Computed values

crystal & space group & functional & remark & result & measured \\
\hline
PbB4O7 & Pmn21 & rVV10 & - & theoretical smallest direct gap 4.76 eV & - \\
CrSi & P213 & BLYP & - & Cr spin moment 0.54 μ_B & - \\
monoclinic barium diazide & P21/m & B3LYP & of the electrons alone, at long wavelengths & real part of the refractive index 1.66; birefringence δ 0.294 & - \\
C40 CrSi2 & P6222 & vdW-DF-cx & - & V/N 11.7 Å3/atom & volume = 12.02 Å³/atom (diffraction) \\
C15 HfMo2 & - & AM05 & - & formation energy per atom -0.15 eV per atom & formation enthalpy = -19.2 kJ/mol (powder, high-temperature direct synthesis calorimetry) \\
spinel-type zinc potassium cyanide & - & r²SCAN0 & - & formation energy per atom -0.20 eV per atom & formation enthalpy = -100 kJ/mol (298 K) \\
BN & F-43m & r2SCAN & - & theoretical VBM–CBM gap 5.00 eV & band gap = 6.0 eV (cubic) \\
cubic LaRu4P12 & Im-3 & r²SCANh & - & B0 181 GPa & bulk modulus = 172 GPa (filled skutterudite) \\
cubic Be3Mn4Si3O12S & P-43n & r2SCAN & - & V/N 12.2 Å3/atom & volume = 12.14 Å³/atom (diffraction) \\
B2 ScRh & Pm-3m & r²SCAN+rVV10 & - & formation energy per atom -1.06 eV per atom & formation enthalpy = -189 kJ/mol (powder, direct synthesis calorimetry) \\
MnSn2 & I4/mcm & r²SCAN+D3 & in its own antiferromagnetic order & net spin moment 0.00 Bohr magnetons per atom & - \\
chalcocyanite (copper sulphate) & - & PBE & - & Cu spin moment 0.57 μ_B & ordered moment = 0.8 μB (CuSO4 type, for Cu, neutron diffraction) \\